crystal; symmetry; system; method; remark; result; experiment
rock-salt AlN; -; -0.5% equibiaxial strain in (111); HSE06; -; computed band gap 6.19 eV; unstrained AlN (wurtzite, P63mc): band gap = 6.2 eV (300 K, direct)
NiPdTi5V; Pmm2; +4.5% equibiaxial strain in (100); r2SCAN; -; "lattice constant a 4.760 Å; lattice constant b 5.184 Å; lattice constant c 5.110 Å; density 5.998 g/cm³; mean distance to the nearest neighbour 2.516 Å; shortest distance from Ti to its first shell of neighbours 2.358 Å"; -
CdNbNi6; P4/mmm; -; PET-OMat-S (machine-learned potential); -; lowest optical phonon at the zone centre (negative if imaginary) 108.9 cm⁻¹; -
tetragonal Ge2Mo; -; under uniaxial strain of -1.2% in the [100] direction; MS-PBEl; -; volume 14.9 Å³/atom; unstrained Ge2Mo (Pnma): volume = 15.65 Å³/atom (diffraction)
CLu3; Immm; fixed Y3C cell; r2SCAN; -; lowest optical phonon at the zone centre (negative if imaginary) 79.35 cm⁻¹; -
GaInLi2Se4; I-4; at a pressure of 8 GPa; HSE06; -; computed band gap 3.32 eV; -
HgMgS4Zn2; I-42m; -; r2SCAN; -; mean electron effective mass 0.21 m_e; -
SiV2; I4/mcm; fixed Mo2Si cell; PBEsol; without LO-TO splitting; highest zone-center phonon frequency 470 cm-1; -
N6Zn; C2; -2.4% equibiaxial strain in (001); PBEsol; -; "lowest optical phonon at the zone centre (negative if imaginary) 42.89 cm⁻¹; mean electronic relative permittivity 3.161; long-wavelength refractive index (mean over directions) 1.778"; -
CaLaNS; R3m; -; MGGAC; -; mean electron effective mass 0.62 m_e; -
FLaS; R-3m; -; PBEsol+D3(BJ); -; energy relative to the P4/nmm structure 175.3 meV/atom; -
B2Ga3P3Sb2; R3m; -0.5% equibiaxial strain in (0001); PET-OMAD-S (machine-learned potential); without LO-TO splitting; highest zone-center phonon frequency 691 cm-1; -
RhSb; P63/mmc; -; PBEsol; -; "density of states within about 0.2 eV of the Fermi level 0.481 states/eV per atom; mean Fermi velocity 7.233 10⁵ m/s"; -
Hf2SiO; P63/mmc; +1% biaxial strain in the (0001) plane; PET-OMat-S (machine-learned potential); without LO-TO splitting; highest zone-center phonon frequency 383 cm-1; -
BaCaZn; P4/nmm; -; PBEsol; -; "density of states within about 0.2 eV of the Fermi level 0.912 states/eV per atom; shear modulus (Hill average) 13.32 GPa; Young's modulus (Hill average) 32.62 GPa; elastic constant C11 37.79 GPa; elastic constant C12 11.33 GPa; elastic constant C13 12.08 GPa"; -
MgSe2Zn; R3m; -; PBEsol; -; formation energy -0.92 eV/atom; -